Rb4SnS4 [P-43m] was studied in DFT-PBEsol, where its D_calc equals 3.289 g cm⁻³, its average nearest-neighbor distance equals 2.816 Å, its a-axis lattice constant equals 6.674 Å and its mean bond length between the Rb site and its 7 nearest neighbours equals 3.404 Å.

AlBCTe [P3m1] was studied in rVV10, where its D_calc equals 4.654 g cm⁻³, its average nearest-neighbor distance equals 2.198 Å, its a-axis lattice constant equals 2.898 Å, its unit-cell edge length c equals 8.700 Å and its mean bond length between the Te site and its 3 nearest neighbours equals 2.898 Å.

AuIn3 [P63/mmc] was studied in DFT-PBEsol, where its D_calc equals 8.630 g cm⁻³, its average nearest-neighbor distance equals 2.831 Å, its a-axis lattice constant equals 8.792 Å, its unit-cell edge length c equals 3.113 Å and its mean bond length between the Au site and its 8 nearest neighbours equals 2.901 Å.

ZrTiN2 [R-3m] was studied in DFT (LDA), where its D_calc equals 6.705 g cm⁻³, its average nearest-neighbor distance equals 2.154 Å, its a-axis lattice constant equals 3.085 Å, its unit-cell edge length c equals 15.07 Å and its shortest distance between titanium and a neighbouring atom equals 2.129 Å.

Within DFT-PBEsol, ordered Ga0.75Al0.25N [Pmm2] is found to have a D_calc of 5.446 g cm⁻³, an average nearest-neighbor distance of 1.918 Å, an a-axis lattice constant of 3.160 Å, a cell length b of 6.319 Å, a unit-cell edge length c of 4.463 Å and a mean bond length between the N site and its 4 nearest neighbours of 1.934 Å.

Within DFT-r2SCAN, NaBO2 [P21/c] is found to have a D_calc of 2.154 g cm⁻³, an average nearest-neighbor distance of 1.582 Å, an a-axis lattice constant of 6.147 Å, a cell length b of 4.471 Å, a lattice angle β of the conventional cell of 108.1 degrees and a mean bond length between the Na site and its 4 nearest neighbours of 2.290 Å. Measurements on NaBO2 (phase not stated) find a density of 2.46 g/cm³ (298 K, hexagonal crystals).

Pb2HfTiO6 [P4/mmm] was studied in DFT-r2SCAN, where its D_calc equals 9.274 g cm⁻³, its average nearest-neighbor distance equals 2.144 Å, its a-axis lattice constant equals 4.055 Å, its unit-cell edge length c equals 8.022 Å and its mean bond length between the Hf site and its 6 nearest neighbours equals 2.051 Å.

Within DFT-r2SCAN, NaO [P63/mmc] is found to have a D_calc of 2.054 g cm⁻³, an average nearest-neighbor distance of 2.298 Å, an a-axis lattice constant of 3.980 Å, a unit-cell edge length c of 4.597 Å and a shortest distance between sodium and a neighbouring atom of 2.298 Å. In the lab, NaO (P-62m) shows a density of 2.55 g/cm³ (293 K).

Within rev-vdW-DF2, HfSi3C3Sn [P3m1] is found to have a D_calc of 6.260 g cm⁻³, an average nearest-neighbor distance of 2.049 Å, an a-axis lattice constant of 3.120 Å, a unit-cell edge length c of 13.14 Å and an avg. 1NN shell distance (Hf site) of 2.815 Å.

Sc2B3As5 [Fmm2] (under 0.5 GPa pressure) was studied in rev-vdW-DF2, where its D_calc equals 5.214 g cm⁻³, its average nearest-neighbor distance equals 2.121 Å and its mean bond length between the Sc site and its 8 nearest neighbours equals 2.843 Å.

Within DFT-PBE, Au2In [P63/mmc] is found to have a D_calc of 14.35 g cm⁻³, an average nearest-neighbor distance of 2.830 Å, an a-axis lattice constant of 4.843 Å, a unit-cell edge length c of 5.798 Å and an avg. 1NN shell distance (Au site) of 3.067 Å.

RbAu5 [P6/mmm] was studied in DFT-r2SCAN, where its D_calc equals 13.44 g cm⁻³, its average nearest-neighbor distance equals 2.895 Å, its a-axis lattice constant equals 5.848 Å and its mean bond length between the Rb site and its 18 nearest neighbours equals 3.578 Å. As measured, it has a = 5.76, c = 4.448 Å (diffraction).

Within DFT-r2SCAN, ordered Cd0.625Hg0.375Te [Pm] (46% unlike-species pairs, Pm ordering) is found to have a D_calc of 6.402 g cm⁻³, an average nearest-neighbor distance of 2.840 Å, an a-axis lattice constant of 8.023 Å, a cell length b of 4.644 Å, a unit-cell edge length c of 15.21 Å and a lattice angle β of the conventional cell of 90.00 degrees.

In5Ga2SbAs6 [R3m] was studied in DFT-PBEsol, where its D_calc equals 5.537 g cm⁻³, its average nearest-neighbor distance equals 2.579 Å, its a-axis lattice constant equals 4.264 Å, its unit-cell edge length c equals 73.43 Å and its mean bond length between the Sb site and its 4 nearest neighbours equals 2.757 Å.

Sb2AlP3 [P-3m1] was studied in DFT-PBE, where its D_calc equals 4.955 g cm⁻³, its average nearest-neighbor distance equals 2.688 Å, its a-axis lattice constant equals 3.861 Å, its unit-cell edge length c equals 9.433 Å and its mean bond length between the Sb site and its 6 nearest neighbours equals 2.799 Å.

HfTaNbC3 [P3m1] was studied in DFT (LDA), where its D_calc equals 12.07 g cm⁻³, its average nearest-neighbor distance equals 2.226 Å, its a-axis lattice constant equals 3.165 Å, its unit-cell edge length c equals 7.743 Å and its mean bond length between the Hf site and its 6 nearest neighbours equals 2.267 Å.

M-YTaO4 [C2/c] was studied in DFT-PBE, where its D_calc equals 7.367 g cm⁻³, its average nearest-neighbor distance equals 1.971 Å, its a-axis lattice constant equals 7.036 Å, its cell length b equals 11.08 Å, its unit-cell edge length c equals 5.094 Å and its lattice angle β of the conventional cell equals 130.7 degrees. When it is measured, b = 10.931 Å (powder X-ray diffraction, on the paper's own axes). When YTaO4 (phase not stated) is measured, the density is 7.5 g/cm³ (Nb-activated phosphor).

BaSrSn2S6 [Imm2] was studied in DFT-r2SCAN, where its D_calc equals 4.362 g cm⁻³, its average nearest-neighbor distance equals 2.653 Å, its a-axis lattice constant equals 7.009 Å, its cell length b equals 9.916 Å, its unit-cell edge length c equals 7.172 Å and its mean bond length between the S site and its 2 nearest neighbours equals 2.566 Å.

VPd3 [Pm-3m] was studied in DFT-PBE (remark: not the ground state), where its D_calc equals 10.39 g cm⁻³, its average nearest-neighbor distance equals 2.756 Å, its a-axis lattice constant equals 3.897 Å and its mean bond length between the Pd site and its 12 nearest neighbours equals 2.756 Å.

Within DFT-PBE, CuAu-ordered Al0.5Ga0.5As [P-4m2] is found to have a D_calc of 4.335 g cm⁻³, an average nearest-neighbor distance of 2.482 Å, an a-axis lattice constant of 4.059 Å, a unit-cell edge length c of 5.732 Å and a mean bond length between the Al site and its 4 nearest neighbours of 2.479 Å.

La2ScMo [Pmm2] was studied in DFT (LDA), where its D_calc equals 7.574 g cm⁻³, its average nearest-neighbor distance equals 2.927 Å, its a-axis lattice constant equals 3.017 Å, its cell length b equals 5.133 Å, its unit-cell edge length c equals 5.928 Å and its mean bond length between the Mo site and its 12 nearest neighbours equals 3.189 Å.

Within DFT-PBEsol, ZnAl2SiO6 [P4/mmm] is found to have a D_calc of 4.216 g cm⁻³, an average nearest-neighbor distance of 1.905 Å, an a-axis lattice constant of 3.592 Å, a unit-cell edge length c of 7.430 Å and a mean bond length between the Al site and its 12 nearest neighbours of 2.577 Å.

Li2RhIn [F-43m] was studied in DFT-PBEsol, where its D_calc equals 6.379 g cm⁻³, its average nearest-neighbor distance equals 2.695 Å, its a-axis lattice constant equals 6.224 Å and its mean bond length between the In site and its 8 nearest neighbours equals 2.695 Å.

Within DFT-r2SCAN, ZnSnPSb [Pmm2] is found to have a D_calc of 5.215 g cm⁻³, an average nearest-neighbor distance of 2.508 Å, an a-axis lattice constant of 4.221 Å, a cell length b of 4.238 Å, a unit-cell edge length c of 5.996 Å and a mean bond length between the Sb site and its 4 nearest neighbours of 2.694 Å.

SiZrO4 [P-4m2] was studied in DFT-PBEsol, where its D_calc equals 5.065 g cm⁻³, its average nearest-neighbor distance equals 1.887 Å, its a-axis lattice constant equals 3.324 Å, its unit-cell edge length c equals 5.439 Å and its mean bond length between the Si site and its 4 nearest neighbours equals 1.822 Å. In the lab, SiZrO4 (zircon, I41/amd) shows a density of 4.5 g/cm³ (approximate theoretical density).

Within DFT-PBEsol, Pb2HfZrO6 [Fm-3m] is found to have a D_calc of 9.228 g cm⁻³, an average nearest-neighbor distance of 2.228 Å, an a-axis lattice constant of 8.250 Å and a mean bond length between the Pb site and its 12 nearest neighbours of 2.917 Å.

TaTiSi [F-43m] was studied in DFT-PBEsol, where its D_calc equals 7.584 g cm⁻³, its average nearest-neighbor distance equals 2.634 Å, its a-axis lattice constant equals 6.082 Å and its mean bond length between the Ti site and its 8 nearest neighbours equals 2.634 Å.

PtGe [P213] was studied in DFT-PBEsol, where its D_calc equals 13.84 g cm⁻³, its average nearest-neighbor distance equals 2.562 Å, its a-axis lattice constant equals 5.046 Å and its mean bond length between the Pt site and its 13 nearest neighbours equals 2.943 Å.

Within DFT-PBE, NiGe [Pm-3m] is found to have a D_calc of 8.265 g cm⁻³, an average nearest-neighbor distance of 2.578 Å, an a-axis lattice constant of 2.977 Å and a mean bond length between the Ni site and its 8 nearest neighbours of 2.578 Å.

Within PBE+D3(BJ), In2SbBr [P-6m2] (under 1 GPa pressure) is found to have a D_calc of 6.208 g cm⁻³, an average nearest-neighbor distance of 2.918 Å, a shortest bond length from Sb to its first coordination sphere of 2.963 Å, a distance from antimony to the furthest atom in its first coordination sphere of 2.963 Å and a relative volume change of -29.31 %.

Within DFT-PBE, Au4N3Br3 [C2] is found to have a D_calc of 8.279 g cm⁻³, an average nearest-neighbor distance of 2.179 Å, an a-axis lattice constant of 11.67 Å, a cell length b of 5.535 Å, a unit-cell edge length c of 8.233 Å and a lattice angle β of the conventional cell of 126.2 degrees.

Pb2LaBiO6 [P4/mmm] was studied in DFT-PBE, where its D_calc equals 8.117 g cm⁻³, its average nearest-neighbor distance equals 2.361 Å, its a-axis lattice constant equals 4.460 Å, its unit-cell edge length c equals 8.828 Å and its mean bond length between the La site and its 6 nearest neighbours equals 2.267 Å.